Within N12, Al3Zr2 (Fdd2) (remark: doubtful: it includes the strain energy of another functional's geometry) is found to have an enthalpy of formation of -0.5 eV atom⁻¹. Experiment gives it a formation enthalpy of -298 kJ/mol, or -0.6177 eV/atom (orthorhombic Al3Zr2 type (oF40), 298 K, solution calorimetry in liquid Al). Mo8Ta2W (C2/m) was studied in rMS-RPBEl (remark: doubtful: it includes the strain energy of another functional's geometry), where its enthalpy of formation equals -0.1 eV atom⁻¹.